Simulation summary

KBa(BH4)2 (space group R-3m, No. 166) / r2SCAN+rVV10 / mean atomic volume: 11.4 Å³/atom
Ra2Pt2I (space group P63/mmc) / r2SCAN+rVV10 / mean atomic volume: 35.1 Å³/atom
La4PaCoRu (space group Cc, No. 9) / DFT-r2SCAN / mean atomic volume: 28.2 Å³/atom
Ga2Al4Si5P5 (space group R3m) / DFT-r2SCAN / mean atomic volume: 20.5 Å³/atom
trigonal BaSi2 (space group P-3m1) / r2SCAN+rVV10 / mean atomic volume: 25.2 Å³/atom [measured: volume 25.20 Å³/atom (diffraction)]
Cd2SBr2 (space group R-3m) / HSE06+D3 / mean atomic volume: 24.3 Å³/atom
Ca10V6O25 (space group P-6, No. 174) / DFT-r2SCAN / mean atomic volume: 14.3 Å³/atom
YSbI6 (space group P312, No. 149) / PBE+D3 / mean atomic volume: 41.1 Å³/atom
Na2Al2O(BO3)2 (space group R3) / DFT-r2SCAN / mean atomic volume: 12.0 Å³/atom [measured: Na2Al2O(BO3)2 (P-31c): volume 11.78 Å³/atom (diffraction)]
K2ZnGeO4 (space group I-4) / DFT-r2SCAN / mean atomic volume: 15.1 Å³/atom
TmScO3 (space group Pnma, No. 62) / DFT-r2SCAN / mean atomic volume: 11.9 Å³/atom
KCd4P3 (space group R-3m) / DFT-r2SCAN / mean atomic volume: 24.6 Å³/atom [measured: volume 24.20 Å³/atom (200 K, diffraction)]